crystal  symmetry  system  measured  method  result
NiSr$_2$H$_4$  #62  -  -  DD-r2SCANH with spin-orbit coupling  DD-r²SCANH E$_g$(min. direct) − E$_g$(fundamental) 0.17 eV
RhLaSb  #62  -  -  r2SCAN+rVV10  ρ$_{calc}$ 8.68 g/cc; energy relative to the most stable decomposition products -21 meV atom⁻¹; cohesive energy 5.39 eV atom⁻¹; electronic density of states at the Fermi level N(E$_F$) 0.74 per eV per atom
MnCoSi$_2$N$_4$  #5  -  -  r2SCAN  E$_{form}$ -0.88 eV atom⁻¹
NiKH$_3$  #221  -  -  r2SCAN  ρ$_{calc}$ 3.43 g/cc; energy relative to the most stable decomposition products 145 meV atom⁻¹; cohesive energy 2.61 eV atom⁻¹
LuInS3  P63mc  -  -  r2SCAN+rVV10  ρ$_{calc}$ 5.21 g/cc; energy relative to the most stable decomposition products 46 meV atom⁻¹; cohesive energy 4.80 eV atom⁻¹
La$_3$SbSe$_2$  #194  element: F  -  r2SCAN+rVV10  abs(ΔV)/number of F atoms inserted 5.8 Å³
PdCs$_7$P  #63  -  -  r2SCAN  total magnetic moment per atom 0.00 μB per atom
Ni$_7$Co$_2$H$_3$  #162  -  -  r2SCAN  E$_{form}$ 0.03 eV atom⁻¹
Cs2LiRhI6  Fm-3m  -  -  r2SCAN  ρ$_{calc}$ 4.95 g/cc; energy relative to the most stable decomposition products 63 meV atom⁻¹; cohesive energy 2.67 eV atom⁻¹
LuAl3SbSe5  P-31m  -  -  HSE06  calculated energy gap 1.59 eV
Li2SiSe3  Cmc21  -  -  r2SCAN  atomic volume 23.1 Å³/atom
Sn$_2$P$_2$Se$_6$  #148  -  Sn2P2Se6 (Pc): band gap = 2.0 eV (77 K)  HSE06+D3  calculated energy gap 1.39 eV
CuNi3MnO5  Cm  -  -  r2SCAN+U  maximum local magnetic moment 4.12 Bohr magnetons; saturation magnetic polarisation J$_s$ 0.00 T; energy of the lowest non-ferromagnetic order relative to the ferromagnetic state -57 meV per magnetic atom
hexagonal K3Bi  P63/mmc  -  -  HSE06  calculated energy gap 0.54 eV
Ag3PSe4  Pmn21  -  -  r2SCAN+rVV10  E$_{form}$ -0.14 eV atom⁻¹
Cu$_6$Sr  #162  -  -  r2SCAN  total magnetic moment per atom 0.00 μB per atom